Simulation summary

KRbY2Cd2As4 (Cm)
functional: PBEsol
ΔEf: -0.70 eV/atom

monoclinic Pd2SrAs2 (P2/m), Zn replacing Pd, 1 out of 12
functional: PBE
density of states N(E) averaged over approximately EF ± 0.4 eV: 0.363 states/eV per atom

tetragonal Ag2NaSbS4 (I-42m), (100) surface, 9.1-Å-thick slab
functional: LDA
ionisation energy: 5.53 eV

antifluorite Mg2Ge (Fm-3m), (111) surface, 18.4 Å film
functional: PBEsol
surface energy: 0.65 J/m2

Ag2O, (111) film, about 11 Å thick, with Se for the outermost O
functional: HSE06+D3(BJ)
theoretical Eg^dir: 1.754 eV

orthorhombic ZrHf3C4 (Pmmm), neutral missing C atom (site 1 of 3), 32-site supercell
functional: PBE
density of states N(E) averaged over approximately EF ± 0.4 eV: 0.198 states/eV per atom

Ti2AlSi3 (Amm2), (010) surface, 5.4 Å film
functional: PBEsol
nearest-neighbor distance averaged over all atoms: 2.560 Å
distance between the top and bottom atomic planes of the slab: 3.934 Å
separation of the closest pair of atoms: 2.469 Å

hexagonal Ag2Na (P6/mmm), In replacing Ag, 1 out of 18
functional: PBEsol
substitution energy: -0.38 eV

rutile hafnium oxide, (001) surface, 8.1-Å-thick slab
functional: HSE06@PBE
theoretical Eg: 4.77 eV
expt.: bulk HfO2 (monoclinic, P21/c): band gap = 5.8 eV

rhombohedral Si2CGe (R3m), Sb replacing Si (3-fold site), 25% Sb doping
functional: TPSS
density of states N(E) averaged over approximately EF ± 0.4 eV: 0.243 states/eV per atom

rhombohedral ScCuAsCl (R3m), two-dimensional crystal, 3-layer-thick film
functional: optB88-vdW
remark: doubtful
electron work function: 3.89 eV

orthorhombic Mn2WB4 (Immm), (010) surface, 7.7-Å-thick slab
functional: PBE
nearest-neighbor distance averaged over all atoms: 1.952 Å
distance between the top and bottom atomic planes of the slab: 6.300 Å
separation of the closest pair of atoms: 1.755 Å

WGeSi (I4mm)
functional: WC
remark: doubtful: it includes the strain energy of another functional's geometry
ΔEf: -0.16 eV/atom

hexagonal AlNbTiC (P-6m2), Hg replacing Al (next to 6 Al and 6 Ti), 1 out of 8
functional: PBEsol
unit-cell parameter a: 3.057 Å
unit-cell parameter c: 13.85 Å
average of the 12 shortest interatomic distances from the doping site: 2.978 Å
change in average atomic volume: 0.755 %

PtSnS2Se2, two-dimensional crystal
functional: PBEsol
theoretical Eg: 0.72 eV

rhombohedral CoCdO2 (R-3m)
functional: r2SCAN
density of states N(E) averaged over approximately EF ± 0.2 eV: 1.038 states/eV per atom
average vF: 0.638 10⁵ m/s
spin polarization around the Fermi energy: -98.97 %
largest local magnetic moment (spin contribution): 2.591 μ_B

V2MnFe (P4/mmm)
functional: PBEsol
net spin moment: 0.13 μ_B/atom

tetragonal In3PAs2 (I-4m2), (100) surface, 8.5-Å-thick slab
functional: HSE06
theoretical Eg: 1.62 eV
expt.: bulk In3PAs2 (alloy, F-43m): band gap = 0.7 eV (0 K, transmission edge and photoluminescence)

tetragonal TaTiO4 (I41md), (110) surface, 4.8-Å-thick slab
functional: PBE
surface energy: 0.94 J/m2

Ti4CN3 (Pm-3m)
functional: AM05
volume: 9.4 Å3/atom

monoclinic SnCuAg2 (P21/m), Pb replacing Ag (11-fold site), ε_biaxial = -1.2%, strain plane (001) in the ordered-cell basis, Pb doping level 12.5%
functional: PBE
density of states N(E) averaged over approximately EF ± 0.4 eV: 0.299 states/eV per atom

Ga2SeS, two-dimensional crystal
functional: r2SCAN
remark: doubtful
ionisation energy: 6.35 eV

hexagonal barium disilicide (BaSi2) (P6/mmm), (11-20) surface, 16.4-Å-thick slab
functional: PET-MAD-S 1.6 (machine-learned potential)
surface energy: 0.39 J/m2

rhombohedral HgCdSSe (R3m), As replacing Se, 1 out of 7
functional: PBE+D3
remark: doubtful
cell spin magnetic moment: 0.288 μ_B
largest local magnetic moment (spin contribution): 0.103 μ_B

trigonal platinum disulfide (PtS2) (P-3m1), two-dimensional crystal, 4-layer-thick film
functional: PBE+D3(BJ)
electron effective mass: 0.36 m_e

monoclinic In2AlSc3N6 (Cm)
functional: LDA
theoretical largest eigenvalue gap in the neighborhood of the Fermi level: 1.307 eV
theoretical HOMO-LUMO energy gap ΔEHL: 1.307 eV

cubic GaNi2Mg (Fm-3m)
functional: PBEsol
ΔEf: -0.34 eV/atom

orthorhombic Zn2HgSeTe2 (Imm2)
functional: Stillinger-Weber (force field)
compression modulus: 54 GPa

Mg2Pb (Fm-3m), (110) surface, 9.8 Å film
functional: PBE
nearest-neighbor distance averaged over all atoms: 2.957 Å
distance between the top and bottom atomic planes of the slab: 7.825 Å
separation of the closest pair of atoms: 2.914 Å

LiOH (P4/nmm), sheet, 1 layer
functional: r2SCAN+D3(BJ)
theoretical Eg^dir: 4.727 eV

monoclinic SnGeS2Se2 (Pm)
functional: PBE0@PBE
theoretical Eg: 1.56 eV

cubic diruthenium phosphide (Ru2P) (Fm-3m), (111) surface, 6.3-Å-thick slab
functional: vdW-DF
remark: doubtful: it includes the strain energy of another functional's geometry
surface energy: 1.62 J/m2